Pt4ZrHfLi2La2 (C222) by AM05 → volume per atom 20.3 Å³ per atom
SnZnGePAs (P1), (001)-plane biaxial strain: -1% by r2SCAN → strain energy 1.977 meV per atom, average in-plane normal stress (+ tensile, − compressive) -1.459 GPa
Ir2MnMg (R-3m) by r2SCAN → magnetization M 0.00 μ_B/atom
AgCSe3 (R-3c) by HSE06 → computed bandgap 0.00 eV
Ti5Te4 (I4/m), (100)-plane biaxial strain: +0.8% by r2SCAN → volume per atom 21.9 Å³ per atom [measured: unstrained Ti5Te4 (I4/m): volume = 21.65 Å³/atom (diffraction)]
CuZrMg (P4/nmm) by PET-OMat-S (machine-learned potential) → bulk elastic modulus 66 GPa
AlSBr (P21/m), in the unit cell of AlSCl by HSE06+D3(BJ) → computed bandgap 3.82 eV
C2N2S3 (Pnma), at 4 GPa by r2SCAN+D3(BJ) → conduction-band effective mass 0.69 m0
CuCa2Ge2 (C2/m), +1% uniaxial deformation along [100] by PBEsol → computed bandgap 0.00 eV
C6H6S4 (P21) by HSE06+D3 → density ρ 1.575 g/cm^3, average nearest-neighbor distance 1.299 Å, unit-cell parameter a 6.426 Å, b-axis lattice constant 9.014 Å, lattice constant c 7.684 Å, cell angle beta (conventional cell) 102.2 deg
Ag2B (P63/mmc) by r2SCAN → density of states within about 0.2 eV of the Fermi energy 0.350 states/eV per atom, Hill-averaged shear modulus G_H 30.81 GPa, polycrystalline Young's modulus (Hill) 84.66 GPa, c11 129.8 GPa, c12 90.65 GPa, c13 103.6 GPa
Hg2Cd2MgS5 (C2/m) by r2SCAN → heat of formation -0.61 eV atom⁻¹
Ga4Li3NiCa2 (P-4m2) by MACE-MPA-0 (machine-learned potential) → bulk elastic modulus 37 GPa
HfBi2PbO6 (R3) by r2SCAN → orientationally averaged effective hole mass (harmonic average) 0.944 m0, median of the energy distribution of optical transitions 6.192 eV
RhCdCl6 (R-3) by MS0 → density of states within about 0.2 eV of the Fermi energy 0.792 states/eV per atom
PtRaCl6 (R-3m) by LAK → median of the energy distribution of optical transitions 7.629 eV